DFT results

| Compound | Space group | Method | Result | experimental value |
|---|---|---|---|---|
| FeB2 | Pmmn | r²SCAN | volume 8 Å³ per atom | FeB2 (P6/mmm): volume 8.12 Å³/atom (diffraction) |
| Rb2MnBr6 | Fm-3m | r2SCAN with spin-orbit coupling, self-consistent | self-consistent anisotropy constant K in r2SCAN -0.16 MJ/m³; self-consistent anisotropy energy per magnetic atom in r2SCAN -0.268 meV | - |
| CuV2O4 | Fd-3m | r²SCAN | volume 10 Å³ per atom | - |
| KMnCl3 | Pnma | r²SCAN | volume 24 Å³ per atom | - |
| BaTa2O6 | P-31m | PBE | density 6.86 g/cm³; energy above competing phases -55 meV/atom; cohesive energy 7.12 eV/atom | BaTa2O6 (hexagonal, P6/mmm): density 7.65 g/cm³ (experimental density) |
| Ag2Ga3Cl13 | Cm | r2SCAN+rVV10 | formation energy -1.1 eV per atom | - |
| CeZrAs4 | Pmn2_1 | r²SCAN | formation energy -1.0 eV per atom | - |
| SnP2Se2S4 | P1 | DD-RSH-CAM with spin-orbit coupling | theoretical band gap 1.8 eV | - |